Simulation summary

With PET-MAD-S 1.6 (machine-learned potential), we obtain for TaW3C2N2 (space group Cm) (-1.6% uniaxial strain along [001]) a mean atomic volume of 10 Å³/atom.
With LDA, we obtain for Cd3STe2 (space group Imm2) (-3% biaxial strain in the (001) plane) a mean atomic volume of 29 Å³/atom.
When unstrained Mo (Im-3m) is measured, the volume is 15.58 Å³/atom (diffraction). Calculations on cubic Mo (space group #229) (-1.5% biaxial strain in the (111) plane) with spline MEAM (force field) yield a mean atomic volume of 16 Å³/atom.
With r2SCAN+D3(BJ), we obtain for trigonal HfTi₄S₁₀ (space group #164) a mean atomic volume of 20 Å³/atom.
Calculations on trigonal CdHgSTe (space group #156) (+1% biaxial strain in the (11-20) plane) with Stillinger-Weber (force field) yield a mean atomic volume of 29 Å³/atom.
When unstrained TiOCl (Pmmn) is measured, the volume is 17.06 Å³/atom (diffraction). Calculations on orthorhombic TiOCl (space group #59) (-2.25% uniaxial strain along [010]) with rev-vdW-DF2 yield a mean atomic volume of 16 Å³/atom.
With PBEsol, we obtain for cubic TiFe₄Ir (space group #216) (+1.2% uniaxial strain along [001]) a mean atomic volume of 12 Å³/atom.
Experiment gives unstrained As2S3 (P21/c) a volume of 23.14 Å³/atom (diffraction). Calculations on orpiment (As₂S₃) (+2% biaxial strain in the (010) plane) with rev-vdW-DF2 yield a mean atomic volume of 23 Å³/atom.